r2SCAN predicts that CuPt<sub>8</sub>Ba<sub>3</sub> in R3m has a Ba-5d N(E<sub>F</sub>) per eV per Ba atom of 0.32, a Pt-5d N(E<sub>F</sub>) per eV per Pt atom of 0.58 and a Cu-3d N(E<sub>F</sub>) per eV per Cu atom of 0.11.
r2SCAN shifted to the HSE06 gap predicts that Ag5Cu3HP4O16 in C2/c has a static index of refraction (electronic only) of 1.87, an ion-clamped dielectric constant of 3.49, a real part of the complex refractive index at 589 nm of 1.93, an optical anisotropy Δn in the long-wavelength limit of 0.056, a double refraction for 589 nm light of 0.077 and an Abbe number V<sub>d</sub> of 15.
r2SCAN+rVV10 predicts that TaAmK<sub>5</sub>P<sub>4</sub> in Cc has an Am magnetic moment of 6.49 Bohr magnetons and a Ta magnetic moment of 0.05 Bohr magnetons.
r2SCAN predicts that K2Pd2US4 in #12 has a plasma frequency of 0.74 eV, an rms band velocity at the Fermi level of 1.83 ×10⁵ m/s, a product of resistivity and mean free path of 182 ×10⁻¹⁶ Ω m², a smallest intraband plasma frequency of 0.14 eV, a largest principal value of ω<sub>p</sub> of 1.15 eV and a resistivity × MFP along the best axis of 76.3 ×10⁻¹⁶ Ω m².
Experiment gives Cu6PS5Br (Cc) a volume of 17.41 Å³/atom (diffraction). r2SCAN gives Cu6PS5Br in R3c an average volume per atom of 17.3 Å³/atom.
r2SCAN gives SrZnGa3 in I-4m2 a lightness (L*) of 81, a color coordinate a* of -2, a b* of 0.00 and a colour coordinate C* (CIELAB) of 2.
r2SCAN+rVV10 predicts that AgCuAs2Se4 in #42 has an interband ε<sub>2</sub> at 3 eV of 9.3 and an interband ε<sub>2</sub> at 5 eV of 8.2.
r2SCAN predicts that ZnBaB<sub>2</sub>O<sub>5</sub> in C2 has a principal component of the electric field gradient at the barium site of -8.19 ×10²¹ V/m², an asymmetry parameter η of the Ba EFG tensor of 0.42, a magnitude of the Ba quadrupole coupling constant of 46.7 MHz, a highest NQR transition frequency for Ba of 24.0 MHz, a principal component of the electric field gradient at the zinc site of 10.4 ×10²¹ V/m² and an asymmetry parameter η of the Zn EFG tensor of 0.04.
r2SCAN predicts that MgDy in Pm-3m has a shear modulus of 21.7 GPa, an elastic modulus of 55.6 GPa, a Poisson's ratio of 0.28, a mass density of 5.70 g cm⁻³, a bulk modulus of 42.3 GPa and an A^U of 3.9.
r2SCAN gives AlAuSc in P-62c a shear modulus of 44.9 GPa, an elastic modulus of 119 GPa, a Poisson's ratio of 0.33, a mass density of 8.09 g cm⁻³, a bulk modulus of 113 GPa and an A^U of 5.3.
r2SCAN+rVV10 gives C<sub>9</sub>H<sub>8</sub>Cl<sub>3</sub>NO<sub>2</sub> in P-1 a shear modulus of 5.8 GPa, an elastic modulus of 15.2 GPa, a Poisson's ratio of 0.30, a mass density of 1.75 g cm⁻³, a bulk modulus of 12.5 GPa and an A^U of 2.8.
r2SCAN predicts that Ca2HfTaN4 in P2/m has a density of states at the Fermi level of 0.19 per eV per atom.
r2SCAN gives Ru<sub>2</sub>Sc<sub>3</sub>Ca in P4/mmm a position of the reflectivity dip of 430 nm and a reflectivity at the dip of 36 %.
r2SCAN gives GaPdRhSc in I-4m2 a plasma frequency of 4.96 eV, an rms band velocity at the Fermi level of 7.09 ×10⁵ m/s, a product of resistivity and mean free path of 14.6 ×10⁻¹⁶ Ω m², a smallest intraband plasma frequency of 2.60 eV, a largest principal value of ω<sub>p</sub> of 7.76 eV and a resistivity × MFP along the best axis of 6.16 ×10⁻¹⁶ Ω m².
r2SCAN predicts that SnCdLi<sub>2</sub> in Fm-3m has a bulk modulus B of 40 GPa.
r2SCAN gives Rh<sub>5</sub>Sc<sub>2</sub>Sb in Pbam a volume-normalised absorption cross-section of a small spherical particle in water over 400–700 nm of 11 μm²/μm³ and a volume-normalised absorption cross-section of a small spherical particle in water over 700–1350 nm of 4.2 μm²/μm³.